compound  symmetry  system  functional  result  measured
RuO2  P42/mnm  -1.5% biaxial strain in the (001) plane  HSE06 hybrid DFT  volume per atom 10 Å3/atom  unstrained RuO2 (P42/mnm): volume 10.46 Å³/atom (diffraction)
Ca₂RuZn₃  #166  -  rVV10  E_form -0.3 eV per atom  -